DFT results

## RuMo2Te4 in P-1
r2SCAN + SOC results
r2SCAN gap with the coupling: 0.00 eV

## trigonal RbCaBiI6 in P312
r2SCAN + SOC results
r2SCAN gap with the coupling: 2.07 eV

## K2NiF4-type Cs2CdCl4 in I4/mmm
r2SCAN + SOC results
r2SCAN gap with the coupling: 3.84 eV
experimental value: Cs2CdCl4 (Ruddlesden-Popper n=1, I4/mmm): optical gap = 4.91 eV (nanostructure, 11 nm, diffuse reflectance UV-vis)

## tetragonal ZnIn2SnP4 in I-42m
r2SCAN + SOC results
r2SCAN gap with the coupling: 1.05 eV